Simulation summary

compound & symmetry & system & functional & remark & highest Γ-point phonon frequency [cm-1] & experiment \\
\hline
tetragonal CaNiCuSi$_2$ & I$\bar{4}$m2, #119 & - & r²SCAN & without LO-TO splitting & 361 & - \\
tetragonal Nb$_4$Rh$_4$Ga$_2$BiSb & I$\bar{4}$, #82 & - & PET-MAD-S 1.6 (machine-learned potential) & without LO-TO splitting & 245 & - \\
CoRh4Ti5 & P4/mmm & - & PET-OMat-S (machine-learned potential) & without LO-TO splitting & 274 & - \\
L10 TaIr & - & +1% [100] uniaxial strain & PBEsol & without LO-TO splitting & 177 & - \\
Sb2Se2Te & R-3m & +3% shear strain between [11-20] and [0001] & MACE-MPA-0+D3(BJ) (machine-learned potential) & without LO-TO splitting & 199 & - \\
InBF4 & I-42m & - & r²SCAN & without LO-TO splitting & 1023 & - \\
monoclinic nitrogen dioxide & P2$_1$/c, #14 & pressure: 6 GPa & PBEsol+D3 & without LO-TO splitting & 1792 & NO2 (Im-3) at ambient pressure: highest zone-centre phonon 1724 cm⁻¹ (Raman) \\
orthorhombic VRu$_5$ & Cmmm, #65 & same cell size and shape as VNi$_5$ & PBEsol & without LO-TO splitting & 395 & - \\
Ba3AsBr3 & Pm-3m & - & PBEsol & without LO-TO splitting & 114 & - \\
L12 CrPt$_3$ & Pm$\bar{3}$m, #221 & biaxial ε$_∥$ = +2.25%, (110) plane & AM05 & without LO-TO splitting & 208 & - \\
monoclinic LuWO$_4$ & P2/c, #13 & - & PET-OMAD-S (machine-learned potential) & without LO-TO splitting & 757 & - \\
tetragonal Ag$_2$Cu$_2$TiTe$_4$ & I$\bar{4}$2m, #121 & - & PBEsol & without LO-TO splitting & 274 & - \\
orthorhombic Cu$_3$ScS$_4$ & Cmmm, #65 & - & HSE06 & without LO-TO splitting & 331 & - \\
orthorhombic CuSnO$_3$ (copper stannate) & Pnma, #62 & - & SevenNet-l3i5 (machine-learned potential) & without LO-TO splitting & 614 & - \\
trigonal PSeCl & P3m1, #156 & same cell size and shape as AsSeCl & HSE06+D3 & without LO-TO splitting & 375 & - \\
H4PbNCl3 & R3 & +2.25% shear strain between [1-100] and [0001] & r²SCAN & without LO-TO splitting & 3416 & - \\
L12 Fe3Pt & Pm-3m & -1.2% biaxial strain in the (110) plane & MACE-MPA-0 (machine-learned potential) & without LO-TO splitting & 222 & - \\
K2Li2ThS4 & C2/m & - & SevenNet-l3i5 (machine-learned potential) & without LO-TO splitting & 390 & - \\
rhombohedral InGa$_3$PAs$_3$ & R3m, #160 & - & PBEsol & without LO-TO splitting & 326 & - \\
LuZrTi2P2 & I4mm & -0.75% biaxial strain in the (001) plane & r²SCAN & without LO-TO splitting & 364 & - \\
triclinic ZnHgC$_4$N$_4$Se$_3$S & P1, #1 & - & MACE-MPA-0 (machine-learned potential) & doubtful: it relaxed to a cell whose proportions differ from the given one's by over 8%; without LO-TO splitting & 2175 & - \\
rhombohedral CsRb$_2$LuI$_6$ & R3, #146 & - & SOGGA & without LO-TO splitting & 128 & - \\
orthorhombic InGa$_2$Al$_2$Sb$_5$ & Imm2, #44 & - & PET-OMAD-S (machine-learned potential) & without LO-TO splitting & 308 & - \\
rhombohedral SbGaSSe$_2$ & R3m, #160 & - & PBEsol+D3 & without LO-TO splitting & 396 & - \\
NbPd4 & I4/m & - & HSE06 & without LO-TO splitting & 203 & - \\
tetragonal Ti$_2$Cd & I4/mmm, #139 & - & PBEsol & without LO-TO splitting & 273 & - \\
rhombohedral Ti$_2$S$_3$ (titanium(III) sulfide) & R$\bar{3}$m, #166 & - & r²SCAN+rVV10 & without LO-TO splitting & 377 & - \\
Ag2SnBr6 & R-3 & at 4 GPa & rVV10 & without LO-TO splitting & 199 & - \\
Ca2AgCuAs2 & P-6m2 & in the unit cell of Sr2AgCuAs2 & PBEsol & without LO-TO splitting & 203 & - \\
orthorhombic TiGaSi & Cmcm, #63 & pressure: 6 GPa & r²SCAN & without LO-TO splitting & 425 & - \\
TaB & Cmcm & - & r²SCAN & without LO-TO splitting & 606 & - \\
CrB-type YGe & Cmcm & -3.6% uniaxial strain along [100], other dimensions held & PBEsol & without LO-TO splitting & 225 & - \\